Calculated properties

G0W0 with spin-orbit coupling predicts that PbFCl-type BaBrF has a theoretical energy band gap of 7.60 eV. Experiment gives it a band gap of 8.3 eV (excitation spectrum threshold).
DFT-r2SCAN gives the (110) surface of Fe3Si (P4/mmm) a WF of 4.71 eV.